DFT results

Task: estimate the r2SCAN result for ThMoB<sub>4</sub> [Cmmm, no. 65].
Answer: density 9.02 g/cm³, energy relative to the most stable decomposition products -18 meV/atom, atomisation energy per atom 6.66 eV per atom and D(E<sub>F</sub>) 0.33 per eV per atom
In the lab, it shows a density of 9.05 g/cm³ (X-ray density, X-ray diffraction).

Task: estimate the VASP (PBE+U) result for Al<sub>9</sub>Ga<sub>27</sub>N<sub>36</sub> doped with zinc.
Answer: classical barrier for hole capture 0.0503 eV and base-10 logarithm of the hole capture coefficient -4.88 cm³/s

Q: What does RPBE give for the (100) surface of LaCoGe3 [I4mm]?
A: The RPBE energy barrier for dissociative chemisorption of H<sub>2</sub>(g) is 0.21 eV, the dissociation barrier of adsorbed H<sub>2</sub> (RPBE) is 0.05 eV, the adsorption energy of intact H<sub>2</sub> (RPBE) is -0.32 eV and the E<sub>ads</sub>(dissociated H<sub>2</sub>, adjacent fragments, RPBE) is -0.35 eV.

Q: What does HSE06 give for TiO(SO4) [C2/c]?
A: The calculated band gap is 4.27 eV.

Q: What does a learned potential, on a structure that the potential relaxed and DFT didn't give for MgIn2O4 [Pmma]?
A: The MLIP-relaxed volume (no DFT relaxation) is 12.53 Å³ per atom, the formation energy from a machine-learning potential on its own relaxed structure without DFT relaxation is -2.180 eV per atom and the machine-learned force field energy above the hull of competing phases (MLFF-optimised geometry, not optimised by DFT) is 82 meV/atom.

Task: estimate the DFT code (r2SCAN) result for 47% GaAs-alloyed InAs:Be (N_Be = 10^19.3 cm⁻³, T<sub>growth</sub> = 480 °C, anion share = 0.4).
Answer: log₁₀(p/cm⁻³) 19.30, acceptor ionization energy 0.0173 eV, log10 of the number of compensating elementary charges per cm³ 12.95 and supersaturation in energy terms -0.0288 eV

Q: What does PBE give for the high-k/metal gate stack of NbC over 2.8 nm HfO<sub>2</sub> over 0.6 nm SiO<sub>2</sub> with 3 N incorporated in the oxygen plane?
A: The W<sub>sep</sub> is 6.42 J/m².

Task: estimate the r2SCAN+rVV10 result for a KZnP(11-23) slab [P6<sub>3</sub>/mmc, no. 194].
Answer: γ<sub>surf</sub> 0.70 J/m²

Q: What does r2SCAN give for PrNiP [P6<sub>3</sub>/mmc, no. 194]?
A: The average volume per atom is 18.6 Å³ per atom.

Q: What does r2SCAN give for RbKSr<sub>2</sub>F<sub>6</sub> [Pmc2<sub>1</sub>, no. 26]?
A: The density is 3.52 g/cm³, the energy relative to the most stable decomposition products is 54 meV/atom and the atomisation energy per atom is 4.70 eV per atom.

Task: estimate the r2SCAN hyperfine tensors in a cluster-correlation expansion (single nuclei) result for 3C-SiC:NV⁻ (1% C-13, 3.5% Si-29) at an applied strain of (+1, +1, 0)%.
Answer: spin dephasing time T<sub>2</sub>* 0.580 µs

Q: What does HSE06+D3 give for defect chalcopyrite CdAl<sub>2</sub>Te<sub>4</sub>?
A: The ΔE<sub>f</sub> is -0.51 eV per atom.

Task: estimate the DD-r2SCANH with spin-orbit coupling result for thallium calcium chloride [Pnma, no. 62].
Answer: calculated band gap 6.38 eV

Q: What does r2SCAN+D4 give for a GaAlS<sub>3</sub>(0001) slab [P-3m1, no. 164]?
A: The γ<sub>surf</sub> is 0.11 J/m².

Q: What does r2SCAN give for K3YSi2O7 [P63/mmc]?
A: The density is 3.05 g/cm³, the energy relative to the most stable decomposition products is -59 meV/atom and the atomisation energy per atom is 5.70 eV per atom.

Task: estimate the r2SCAN result for Sr<sub>5</sub>NiPd<sub>3</sub>Cu [Cmc2<sub>1</sub>, no. 36].
Answer: magnetic moment per atom 0.00 μB per atom

Q: What does our DFT code (PBEsol) give for HfO2: monoclinic HfO2 with 1 Si and 2 H added, and 1 Hf and 1 O removed, in charge state −2, structure f1773b?
A: The E − E<sub>start</sub> is -0.67 eV.

Task: estimate the r2SCAN result for SiO(SO<sub>4</sub>) [C2/c, no. 15].
Answer: magnetic moment per atom 0.00 μB per atom

Q: What does r2SCAN give for ScZrPt [P4/nmm, no. 129]?
A: The magnetic moment per atom is 0.00 μB per atom.

Task: estimate the r2SCAN result for NpPd3 [Pm-3m].
Answer: average volume per atom 17.7 Å³ per atom
Experimentally, it has a volume of 16.84 Å³/atom (diffraction).

Q: What does r2SCAN+rVV10 give for β-lithium gallate?
A: The effective hole mass m<sub>h</sub>* along the direction of largest mass is 4.21 m_0, the VB1–VB2 splitting at the VBM is 0.09 eV, the smallest vertical gap to the next band up among states near the conduction band edge is 3.17 eV, the minimum VB1–VB2 splitting over states near the VBM is 0.01 eV, the energy of the lowest opposite-spin conduction state above the conduction band minimum is 0.00 eV and the absolute VBM offset between spin channels is 0.00 eV.

Q: What does r2SCAN give for interstitial H in YNiGa [Pnma]?
A: The H–host binding energy for a single guest atom is 0.43 eV, the partial atomic volume of a single added H atom is 2.1 Å3 and the change in total magnetic moment of the cell on adding one H atom is 0.00 Bohr magnetons.

Task: estimate the r2SCAN result for Ba(N3)2 [P21/m].
Answer: ΔE<sub>f</sub> -0.23 eV per atom
As measured, it has a formation enthalpy of -0.0326 eV/atom.

Task: estimate the PBE result for H–Si(NH)–O–Si–H dimers at +0.5% strain.
Answer: strain and steric energy 0.99 eV per dimer and electron removal energy 4.60 eV

Q: What does our DFT code (PBE) give for the cation-first junction between AlInAs<sub>2</sub> and underlying InAs held at +0% strain (remark: positive if it keeps its carrier in the second material)?
A: The valence band offset (VBO) is 0.0433 eV and the ΔE<sub>c</sub> is 0.603 eV.

Task: estimate the VASP (PBEsol with hybrid band edges) result for 15% MoSe<sub>2</sub>-alloyed WSe<sub>2</sub>:Nb (N_Nb = 10^20.67 cm⁻³, T<sub>growth</sub> = 1075 °C, anion share = 0.5) (remark: in holes, at the solubility limit).
Answer: common logarithm of the doping limit per cubic centimetre 20.83

Task: estimate the r2SCAN result for ZrNiAl [P-62m].
Answer: density 6.18 g/cm³, energy relative to the most stable decomposition products -60 meV/atom, atomisation energy per atom 5.32 eV per atom and D(E<sub>F</sub>) 0.34 per eV per atom

Task: estimate the DD-r2SCANH result for cubic scandium fluoride.
Answer: energy by which the lowest direct gap exceeds the band gap with the DD-r2SCANH functional 0.50 eV

Task: estimate the DD-r2SCANH result for sodium disilicate [P2<sub>1</sub>/c, no. 14].
Answer: energy by which the lowest direct gap exceeds the band gap with the DD-r2SCANH functional 0.00 eV

Task: estimate the HSE06 with PBEsol spin-orbit shift result for WS<sub>2</sub>:Nb (N_Nb = 10^19.7 cm⁻³, T<sub>growth</sub> = 900 °C, anion share = 0.6).
Answer: acceptor ionization energy 0.177 eV

Task: estimate the RPBE result for the Rh(111)-supported Rh<sub>3</sub>Sn overlayer (applied strain −1%, 180 °C, 100 Pa) (remark: counted from water less hydrogen).
Answer: energy of adsorbed oxygen 1.03 eV

Q: What does PET-MAD, by classical dynamics give for Sr<sub>2</sub>NiZrO<sub>6</sub> [R-3, no. 148] (element: O, temperature: 1200, vacancies: 2) (remark: an upper limit)?
A: The log10 of the O tracer diffusion coefficient (or its upper bound) at 1200 K with 2% O vacancies, from MD with a universal interatomic potential is -7.29 cm²/s and the log σ<sub>ion</sub> (or upper bound) for O from uMLIP MD at T = 1200 K and 2% O-site vacancy concentration is -1.95 S/cm.